Computed values

Crystal & Space group & Case & Method & Result & expt. \\
\hline
ordered Mg$_{0.5}$Hg$_{0.5}$Se & P3m1, No. 156 & - & WC & lowest Γ-point phonon frequency excluding acoustic modes (imaginary reported as negative) 35.70 cm-1 & - \\
HgAg$_{2}$SiTe$_{4}$ & I-42m, No. 121 & - & DFT-r2SCAN & bulk modulus B$_{0}$ 44 GPa & - \\
NiAs-type AlAs & - & at 4 GPa & DFT-PBEsol & atomic volume 17.3 Å^3/atom & AlAs (F-43m) at ambient pressure: volume 22.67 Å³/atom (diffraction) \\
CoPtCu2 & Cmmm & on the lattice of CoNiCu2 & DFT (LDA) & electronic density of states near the Fermi level (within about 0.2 eV) 1.033 states/eV per atom; average Fermi velocity 2.991 10⁵ m/s; near-E$_{F}$ spin polarization -61.79 %; largest atomic spin magnetic moment 1.510 μ_B & - \\